DFT results

PBE run on LiNiPO4·3H2O (P3), compare: mixture finished: V_atom (PBE) = 8.41 Å3/atom, PBE formation energy = -1.347 eV/atom, maximum atomic magnetic moment (PBE) = 1.62 Bohr magnetons
PBE run on B20 RhSi (P213), compare: structure finished: V_atom (PBE) = 13.13 Å3/atom, PBE formation energy = -0.789 eV/atom [experimental value: formation enthalpy = -122.17 kJ/mol; RhSi (P21/c): volume = 13.04 Å³/atom (diffraction)]
PBE run on In2Sn7 (R-3m), compare: mixture finished: V_atom (PBE) = 28.16 Å3/atom, PBE formation energy = 0.038 eV/atom
PBE run on BO3Sb (Pna21), compare: mixture finished: V_atom (PBE) = 15.19 Å3/atom, PBE formation energy = -1.811 eV/atom
PBE run on Rb2PdC2 (P-3m1), compare: mixture finished: V_atom (PBE) = 27.34 Å3/atom, PBE formation energy = 0.026 eV/atom [experimental value: volume = 26.30 Å³/atom (diffraction)]
PBE run on O13Th5Y2 (P1), compare: mixture finished: V_atom (PBE) = 15.15 Å3/atom, PBE formation energy = -3.750 eV/atom
PBE run on IOU (P4/nmm), compare: mixture finished: V_atom (PBE) = 27.42 Å3/atom, PBE formation energy = -1.981 eV/atom, maximum atomic magnetic moment (PBE) = 2.19 Bohr magnetons
PBE run on Ac3Te6Y (R-3c), compare: mixture finished: V_atom (PBE) = 36.16 Å3/atom, PBE formation energy = -1.531 eV/atom
PBE run on Cs2Li4Mo3O12 (P1), compare: elements finished: V_atom (PBE) = 19.65 Å3/atom, PBE formation energy = -2.182 eV/atom
PBE run on NaBaFe2O6 (P4/mmm), compare: mixture finished: V_atom (PBE) = 11.41 Å3/atom, PBE formation energy = -1.521 eV/atom, maximum atomic magnetic moment (PBE) = 2.53 Bohr magnetons
PBE run on calcium metatantalate (CaTa2O6) (Pmc21), compare: structure finished: V_atom (PBE) = 13.27 Å3/atom, PBE formation energy = -2.993 eV/atom [experimental value: CaTa2O6 (Pnma): volume = 12.41 Å³/atom (diffraction)]
PBE run on F3KPb (R3c), compare: mixture finished: V_atom (PBE) = 20.85 Å3/atom, PBE formation energy = -2.513 eV/atom
PBE run on MgNi2Zr2 (P4/mbm), compare: mixture finished: V_atom (PBE) = 17.35 Å3/atom, PBE formation energy = -0.394 eV/atom
PBE run on copper(III) fluoride (CuF3) (R-3c), compare: mixture finished: V_atom (PBE) = 12.24 Å3/atom, PBE formation energy = -1.351 eV/atom, maximum atomic magnetic moment (PBE) = 0.85 Bohr magnetons
PBE run on La2NaPS2 (P-3m1), compare: mixture finished: V_atom (PBE) = 26.52 Å3/atom, PBE formation energy = -1.773 eV/atom
PBE run on YFeI (P63/mmc), compare: elements finished: V_atom (PBE) = 28.98 Å3/atom, PBE formation energy = -0.723 eV/atom, maximum atomic magnetic moment (PBE) = 1.43 Bohr magnetons